## fluorite-type SrCl2 (Fm-3m)
HSE06 results
calculated smallest direct gap: 6.825 eV
experiment: band gap 7.5 eV (Cl K and L2)

## TiCu (P4/nmm, #129), on the lattice of TiAu
PW91 results
density of states within about 0.2 eV of the Fermi level: 0.693 states/eV per atom
mean Fermi velocity: 3.203 10⁵ m/s

## cubic BAs (F-43m), +3% biaxial strain in the (001) plane, other dimensions held
PBEsol results
mean distance to the nearest neighbour: 2.110 Å
shortest distance from B to its first shell of neighbours: 2.110 Å
longest distance from B to its first shell of neighbours: 2.110 Å

## TiW$_3$Al$_2$C$_2$ (P3m1, #156)
PBEsol results
density of states within about 0.2 eV of the Fermi level: 0.416 states/eV per atom
shear modulus (Hill average): 118.5 GPa
Young's modulus (Hill average): 295.6 GPa
elastic constant C11: 319.8 GPa
elastic constant C12: 73.56 GPa
elastic constant C13: 163.9 GPa

## Au$_4$BiPb (F-43m, #216)
rSCAN results
remark: doubtful: it includes the strain energy of another functional's geometry
energy of mixing from Au2Pb and Au2Bi in the Fd-3m structure: -8.735 meV/atom

## InAg$_2$Sb (P-6m2, #187)
optB88-vdW results
density of states within about 0.2 eV of the Fermi level: 0.406 states/eV per atom
mean Fermi velocity: 8.496 10⁵ m/s

## TiRuPtSi2 (I-4m2), on the lattice of ZrRuPtSi2
PBEsol results
lowest optical phonon at the zone centre (negative if imaginary): 69.23 cm⁻¹

## HfSiC2 (P-4m2)
MS2 results
remark: doubtful: it includes the strain energy of another functional's geometry
formation energy: 0.09 eV per atom

## Mo$_3$Ni (Pm-3m, #221)
PBEsol results
volume: 14.0 Å³ per atom

## Nb3Ir (Pm-3n)
PBEsol results
electron-phonon coupling constant λ: 0.667
electrons' mean free path at 300 K: 3.877 nm

## AgAlSi (P4/nmm, #129)
PBEsol results
density: 5.384 g/cm³
mean distance to the nearest neighbour: 2.511 Å
lattice constant a: 3.890 Å
lattice constant c: 6.640 Å
mean distance from the Ag site to its 13 nearest neighbours: 3.035 Å

## diamond cubic tin, -2.4% uniaxial strain along [110]
r2SCAN results
calculated band gap: 0.00 eV
experiment: unstrained Sn (α, Fd-3m): band gap 0.0 eV (300 K)

## rock-salt SrTe (Fm-3m), at 0.5 GPa
GW (G0W0 from PBE) results
calculated smallest direct gap: 3.536 eV
experiment: SrTe (Fm-3m) at ambient pressure: smallest direct gap 3.6 eV (optical spectroscopy)

## rock-salt silver bromide (Fm-3m, #225), at 8 GPa
PBEsol results
Poisson's ratio (Hill average): 0.435
experiment: AgBr (Fm-3m) at ambient pressure: Poisson's ratio 0.401 (treated as isotropic solid)

## LiF (lithium fluoride) (Fm-3m, #225)
GW (G0W0 from PBEsol) results
calculated band gap: 13.63 eV
experiment: band gap 13.6 eV (direct)

## KYO$_2$ (R-3m, #166), on the lattice of KLaO2
PBEsol results
bulk modulus: 43 GPa

## NaCl-type lutetium monosulfide
r2SCAN results
resistivity at 300 K: 27.2 μΩ cm

## CaZn$_2$P$_2$ (P-3m1, #164), -3% uniaxial strain along [0001], other dimensions held
PET-OMat-S (machine-learned potential) results
energy relative to the unstrained cell: 6.774 meV/atom
uniaxial stress, positive in tension: -3.728 GPa

## TiMoN (I41md)
PBEsol results
remark: without LO-TO splitting
highest zone-center phonon frequency: 637 cm⁻¹

## CdZrO$_3$ (cadmium zirconate) (R-3, #148)
PBE+U results
calculated smallest direct gap: 3.423 eV

## B4 magnesium selenide
PBE results
volume: 26.9 Å³ per atom

## CuInSe$_2$ (copper indium diselenide) (R-3m, #166)
PBE results
lowest optical phonon at the zone centre (negative if imaginary): 51.21 cm⁻¹

## gamma-titanium aluminide (P4/mmm, #123)
PBEsol results
resistivity times mean free path, ρλ (in the basal plane): 8.003 10⁻¹⁶ Ω m²
resistivity times mean free path, ρλ (along c): 10.27 10⁻¹⁶ Ω m²

## rock-salt TiC (Fm-3m)
PBEsol results
density of states within about 0.2 eV of the Fermi level: 0.150 states/eV per atom
mean Fermi velocity: 5.629 10⁵ m/s
shear modulus (Hill average): 190.9 GPa
Young's modulus (Hill average): 463.1 GPa
elastic constant C11: 558.5 GPa
elastic constant C12: 123.4 GPa
experiment: shear modulus 178 GPa (ceramic, 96% dense, pulse-echo ultrasonic), Young's modulus 430 GPa (whisker), C11 500 GPa (NaCl structure), C12 113 GPa (NaCl structure)